In2AlAs3 in Cmcm / MACE-MPA-0 (machine-learned potential) / mean atomic volume 22 A^3/atom
Pt₂NiSi₃ in R3m, (11-20) in-plane biaxial strain of -2% / HISS / mean atomic volume 15 A^3/atom
Ni2P in I4/mcm / BEEF-vdW / mean atomic volume 12 A^3/atom [measured: Ni2P (P-62m): volume = 11.17 Å³/atom (diffraction)]
MnFe₃PdNi₃ in Imm2 / r²SCAN / mean atomic volume 12 A^3/atom